Calculations on LiCoF4 (P2_1/c, monoclinic) with GGA-PBE (remark: not the ground state) yield a volume of 11.2 Å³ per atom. When it is measured, the volume is 10.65 Å³/atom (diffraction).
With vdW-DF-cx, we obtain for Hg2PI (R3m) a volume of 31.4 Å³ per atom.
With GGA-PBEsol, we obtain for NiPd3GeSi3 (Pm, monoclinic) a volume of 14.2 Å³ per atom.
Calculations on K2Pd3Te4 (Fddd, orthorhombic) with GGA-PBE yield a volume of 31.3 Å³ per atom.
With PET-OMat-S+D3(BJ) (machine-learned potential), we obtain for ordered Cd0.75Hg0.25Se0.25Te0.75 (Cm, monoclinic) a volume of 33.3 Å³ per atom.
With DFT-LDA, we obtain for In3Ga3SbAs5 (Cm, monoclinic) a volume of 25.8 Å³ per atom.
With MACE-MPA-0 (machine-learned potential), we obtain for KHS (P2_1/m, monoclinic) a volume of 24.2 Å³ per atom.
Calculations on Mg2InB6 (Cmmm, orthorhombic) with GGA-PBEsol yield a volume of 10.0 Å³ per atom.
Calculations on Si3CGe2 (I-4m2, tetragonal) with PET-MAD-S 1.6 (machine-learned potential) yield a volume of 17.6 Å³ per atom.
With DFT-LDA, we obtain for PbGeSe2 (Pmc2_1, orthorhombic) a volume of 24.3 Å³ per atom.
With PET-MAD-S 1.6 (machine-learned potential), we obtain for Y3BiCl12 (Im-3m, cubic) a volume of 37.4 Å³ per atom.
With PET-MAD-S 1.6 (machine-learned potential), we obtain for CaZn5 (P6/mmm, hexagonal) a volume of 17.0 Å³ per atom.